Simulation summary

cubic perovskite RbMgF3 in Pm-3m; r2SCAN+D4; ε(0) 5.7
Ti4MoN5 in C2/m, (001) plane strained biaxially by -2%; DFT-PBE; calculated band gap 0.00 eV
tetragonal SrZrO3 in I4/mcm; DFT-PBE; average volume per atom 14.1 A^3/atom; vs lab value: SrZrO3 (Pnma): volume = 13.79 Å³/atom (diffraction)
ordered ZnS0.2Se0.4Te0.4 in R3m; DFT-PBE; average volume per atom 25.2 A^3/atom
Hf3CN2 in P-3m1, +1% strain applied along the [0001] axis; DFT (LDA); average volume per atom 11.5 A^3/atom
Ag2Al2SeS3 in C2, +3% biaxial strain in the (001) plane; MACE-MPA-0 (machine-learned potential); average volume per atom 23.2 A^3/atom
GeCP2H5I3 in Amm2; DFT-r2SCAN; E_form 0.06 eV per atom
ordered Ge0.2Si0.8C in P3m1; GFN1-xTB (tight binding); conduction-band effective mass 0.71 mₑ
KLaTi2O6 in Pmm2, fixed KLaHf2O6 cell; DFT-PBEsol; mean NN distance 2.072 angstrom; average nearest-neighbor distance at the 6-coordinate Ti site 2.062 angstrom
IrNi5Cu2Al8 in Cmmm, (001) plane strained biaxially by +2%, remaining dimensions unchanged; DFT-PBEsol; mean NN distance 2.518 angstrom; shortest Cu–neighbor distance in the first coordination shell 2.532 angstrom; largest Cu–ligand distance in the first coordination shell 2.568 angstrom
Hf2NbN3 in P-3m1, +3% uniaxial strain along [0001]; DFT-PBE; density of states within about 0.2 eV of the Fermi energy 0.328 states/eV per atom; σ_uniaxial (tensile > 0) 9.253 GPa
ScInO3 in R3c, (0001) plane strained biaxially by -3%; DFT-PBE (remark: without LO-TO splitting); highest Γ-point phonon frequency 645 cm^-1
fluorite-type SiO2 in Fm-3m; DFT-r2SCAN; calculated smallest direct gap 2.618 eV; vs lab value: SiO2 (P42/mnm): optical gap = 8.75 eV (single crystal, 290 K, optical absorption threshold)
LuTl3 in Pm-3m; PBE+D4 (remark: doubtful); density of states within about 0.2 eV of the Fermi energy 0.495 states/eV per atom
AgAlTe2 in I-42d, (001) plane strained biaxially by +1.5%; SevenNet-l3i5+D3(BJ) (machine-learned potential); strain energy Es 1.345 meV atom⁻¹; average in-plane normal stress (+ tensile, − compressive) 0.477 GPa
TiSnSe4 in P-3m1, (0001) plane strained biaxially by +1%; PBE+D3(BJ); density of states within about 0.2 eV of the Fermi energy 0.209 states/eV per atom; strain energy Es 1.454 meV atom⁻¹; average in-plane normal stress (+ tensile, − compressive) 1.183 GPa
W8SiCN6 in Fmm2, -2% strain applied along the [100] axis; DFT-PBEsol; average volume per atom 10.7 A^3/atom
NiPt in R-3m, (0001) plane strained biaxially by +2%; MEAM (force field); average volume per atom 13.4 A^3/atom
Li in Im-3m, starting from the I-43d structure; PET-OMat-S (machine-learned potential); average volume per atom 20.2 A^3/atom; vs lab value: volume = 21.63 Å³/atom (293 K, diffraction)
SnCSi2O8 in Imm2, pressure: 5 GPa; DFT-PBEsol; hole effective mass (harmonic mean over directions) 2.074 mₑ
GeSi2C2Sn in Imm2, +1% uniaxial strain along [010]; DFT-r2SCAN; density of states within about 0.2 eV of the Fermi energy 0.241 states/eV per atom
PdPtNi2 in P4mm; DFT-PBEsol; density of states within about 0.2 eV of the Fermi energy 1.478 states/eV per atom; Fermi-surface average of vF 2.608 10⁵ m/s; spin polarisation in the vicinity of the Fermi level -59.11 %; maximum atom-resolved spin moment 0.815 μB
WC-type HfS; SevenNet-0 (machine-learned potential) (remark: without LO-TO splitting); highest Γ-point phonon frequency 211 cm^-1
TaWSe4, sheet; DFT-PBE; density of states within about 0.2 eV of the Fermi energy 0.544 states/eV per atom
In3P2Sb in P3m1; DFT-PBE; lowest optical phonon frequency at Γ (imaginary shown as negative) 30.06 cm^-1
Sb2PCl in P3m1, pressure: 3 GPa; LAK (remark: doubtful); density of states within about 0.4 eV of the Fermi energy 0.297 states/eV per atom
Cs4LiFeBr8 in P4/mmm; PET-OMat-S (machine-learned potential); bulk modulus B0 7 GPa
In4SbN3 in P-43m; r2SCAN+D3(BJ)-ATM; Poisson's ratio νH in the Hill approximation 0.369; calculated Vickers hardness (empirical relation) 4.283 GPa; polycrystalline longitudinal elastic wave velocity vl 4.532 km/s; polycrystalline shear wave velocity 2.064 km/s; θD^el 257.7 K
Pb3ZrTi2O9 in P-3m1; MACE-MPA-0 (machine-learned potential); stiffness matrix element C44 54.20 GPa
InBSb2 in R3m; r2SCAN+D4 (remark: doubtful: it includes the strain energy of another functional's geometry); E_form 0.37 eV per atom
SnSi2O6 in C222; HSEsol; calculated band gap 5.09 eV
ordered Zr0.25Ti0.75O2 in P-4m2, (110) plane strained biaxially by -1.2%; DFT-r2SCAN; conduction-band effective mass 0.71 mₑ